DFT (PBEsol) predicts that CeCo₂Si₂ (cerium cobalt silicide) (space group I4/mmm) has a ΔEf of -0.80 eV atom⁻¹.
BLYP gives ZnMgSi₂N₄ (space group Pc) a ΔEf of -1.13 eV atom⁻¹.
PBE+D3 predicts that lithium zinc germanate (space group C2/m) (remark: doubtful: it includes the strain energy of another functional's geometry) has a ΔEf of -1.85 eV atom⁻¹.
MS2 predicts that PdAu₃ intermetallic (space group Fm3̄m) (remark: doubtful: it includes the strain energy of another functional's geometry) has a ΔEf of -0.02 eV atom⁻¹. Experimentally, PdAu3 (alloy, Fm-3m) has a formation enthalpy of -32 kJ/mol (298 K, direct reaction calorimetry).
DFT-LDA predicts that TiSiN₂O (space group P2₁) has a ΔEf of -1.99 eV atom⁻¹.
revTPSS predicts that SrTi2B2O7 (space group R32) (remark: doubtful: it includes the strain energy of another functional's geometry) has a ΔEf of -2.59 eV atom⁻¹.
MACE-MPA-0 (machine-learned potential) predicts that indium metaphosphate (space group Cc) has a ΔEf of -2.25 eV atom⁻¹.
PET-OMAD-S (machine-learned potential) predicts that Mg6SiSn2 (space group Immm) has a ΔEf of -0.19 eV atom⁻¹.
DFT (PBE) gives Ni₂Al₅ intermetallic (space group R3̄m) a ΔEf of -0.27 eV atom⁻¹.
PW91 predicts that Pd3PtAl3Ge (space group R3) (remark: doubtful: it includes the strain energy of another functional's geometry) has a ΔEf of -0.78 eV atom⁻¹.
DFT (PBE) predicts that InGa3Al4P6As2 (space group Cm) has a ΔEf of -0.46 eV atom⁻¹.
DFT (PBE) gives Al₆As₅P (space group P31m) a ΔEf of -0.51 eV atom⁻¹.
PET-MAD-S 1.6 (machine-learned potential) gives cesium strontium bromide (space group Cm) (remark: doubtful) a ΔEf of -2.39 eV atom⁻¹.
rSCAN gives MgCdCaO₃ (magnesium cadmium calcium oxide) (space group C2/m) (remark: doubtful: it includes the strain energy of another functional's geometry) a ΔEf of -2.39 eV atom⁻¹.
DFT-LDA gives a sheet of antimonselite (antimony triselenide) (layer number N = 1) a ΔEf of -0.12 eV atom⁻¹.
WC predicts that HfZr₃N₄ (hafnium zirconium nitride) (space group Pm3̄m) (remark: doubtful: it includes the strain energy of another functional's geometry) has a ΔEf of -1.92 eV atom⁻¹.
DFT (PBE) predicts that Hf₄ZrTiN₆ (hafnium zirconium titanium nitride) (space group C2/m) (remark: doubtful: it includes the strain energy of another functional's geometry) has a ΔEf of -1.74 eV atom⁻¹.
r2SCAN+SOC predicts that Li₄AgAuF₁₀ (lithium silver gold fluoride) (space group Amm2) (remark: doubtful: it includes the strain energy of another functional's geometry) has a ΔEf of -2.12 eV atom⁻¹.
r2SCAN meta-GGA predicts that HfWO₄ (hafnium tungsten oxide) (space group Pc) has a ΔEf of -2.78 eV atom⁻¹.
r2SCAN+rVV10 gives Mo₂S₃Se (space group P2₁/m) a ΔEf of -0.98 eV atom⁻¹.
PET-OMat-S (machine-learned potential) gives W₃AlMo₂N₆ (tungsten aluminum molybdenum nitride) (space group Cm) a ΔEf of -0.43 eV atom⁻¹.
rev-vdW-DF2 gives Sr₃As₄ (strontium arsenide) (space group Fdd2) (remark: doubtful: it includes the strain energy of another functional's geometry) a ΔEf of -0.97 eV atom⁻¹.
PET-MAD-S 1.6 (machine-learned potential) predicts that CuPt-ordered Ga₂PAs has a ΔEf of -0.47 eV atom⁻¹.
DFT (PBE) gives Ta₂Ag₃NaSb₂O₁₂ (space group R3) a ΔEf of -1.62 eV atom⁻¹.